DFT results

At the DFT (PBEsol) level, NbW (Cmm2, no. 35) shows a volume of 16.5 Å³ per atom.
According to SG4, ZrCoSi2 (R-3m) has a volume of 14.2 Å³ per atom.
According to r2SCAN+D4, BaSiTe₃ (P-1, no. 2) (remark: without LO-TO splitting) has a highest zone-center phonon frequency of 386 cm⁻¹.
According to DFT (PBEsol), InGaAlP₃ (Cm, no. 8) has a hole mass (harmonic mean over directions) of 0.253 m_e, a shear modulus (Hill average) of 42.49 GPa, a Young's modulus (Hill average) of 108.1 GPa, a Poisson's ratio (Hill average) of 0.272 and a Vickers hardness (empirical estimate) of 6.416 GPa.
At the DFT (PBEsol) level, AgNiCu₂ (Pmm2, no. 25) shows a resistivity at 300 K of 3.2 μΩ cm.
At the DFT (PBEsol) level, InGa₃P₂Sb₂ (R3m, no. 160) (+4.5% shear strain between [11-20] and [1-100]) shows an energy relative to the unstrained cell of 5.451 meV/atom and a shear stress of 1.465 GPa.
According to DFT (r2SCAN), GaAl₂N₃ (I-4m2, no. 119) (at 3 GPa) has a change in volume of -1.415 %.
According to DFT (r2SCAN), KRhF₆ (R-3, no. 148) (at 15 GPa) has a change in volume of -24.16 %.
At the DFT (PBEsol) level, ErSc3In2N6 (P3m1) shows a density of 7.095 g/cm³, a mean distance to the nearest neighbour of 2.280 Å, a lattice constant a of 3.247 Å, a lattice constant c of 15.79 Å and a mean distance from the Er site to its 6 nearest neighbours of 2.329 Å.
According to hybrid DFT (HSE06), NaInSe₂ (P-6m2, no. 187) (remark: doubtful: it includes the strain energy of another functional's geometry) has a formation energy of -0.54 eV per atom.
According to rSCAN, Sr₂Al₃Zn (R-3m, no. 166) (remark: doubtful: it includes the strain energy of another functional's geometry) has a formation energy of -0.26 eV per atom.
At the hybrid DFT (HSE06) level, SrCaTi₂F₁₀ (C2, no. 5) shows a net magnetic moment of 0.14 μB per atom.
According to RS-DDH, GaAl₂Sb₃ (P3m1, no. 156) (at 8 GPa) has a computed smallest direct gap of 1.484 eV.
At the PET-OMat-S (machine-learned potential) level, CsAu₂PSe₄ (I222, no. 23) (at 1.5 GPa) (remark: without LO-TO splitting) shows a highest zone-center phonon frequency of 408 cm⁻¹.
According to hybrid DFT (HSE06), Cd₆S₃Se₂Te (P-4m2, no. 115) has a computed band gap of 1.34 eV.
At the hybrid DFT (HSE06) level, LaAg₂GeSi (I4mm, no. 107) shows a volume of 20.3 Å³ per atom.
According to DFT (PBEsol), Sr₆SnS₈ (Fm-3m, no. 225) (on the lattice of Ca6SnS8) has a lowest optical phonon at the zone centre (negative if imaginary) of 60.01 cm⁻¹ and a birefringence (extraordinary less ordinary index) of 0.000.
At the DFT (LDA) level, stannite Cu₂HgSnSe₄ (I-42m, no. 121) shows a volume of 23.5 Å³ per atom. As measured, it has a volume of 24.25 Å³/atom (diffraction).
At the hybrid DFT (HSE06) level, V₃N₂ (R-3c, no. 167) shows a computed band gap of 0.00 eV.
At the r2SCAN+SOC level, CsMg₄Bi₃ (P4/mmm, no. 123) shows a volume of 33.9 Å³ per atom.
At the PBEsol+D4 level, AgSbF₄ (P4/mmm, no. 123) shows an elastic constant C33 of 115.4 GPa, an elastic constant C44 of 16.28 GPa, a Poisson's ratio (Hill average) of 0.366, a longitudinal speed of sound in a polycrystal of 4.507 km/s, a transverse speed of sound in a polycrystal of 2.070 km/s and an elastic Debye temperature of 286.1 K.
According to r2SCAN+rVV10, Cd2MnICl5 (Cm) has a volume of 26.5 Å³ per atom.
At the LAK level, ZnSiN₂ (zinc silicon nitride) (P3m1, no. 156) (+0.75% uniaxial strain along [11-20]) shows a computed smallest direct gap of 1.423 eV.
According to hybrid DFT (HSE06), CaLu2Ru (P4/mmm) has a formation energy of -0.35 eV per atom.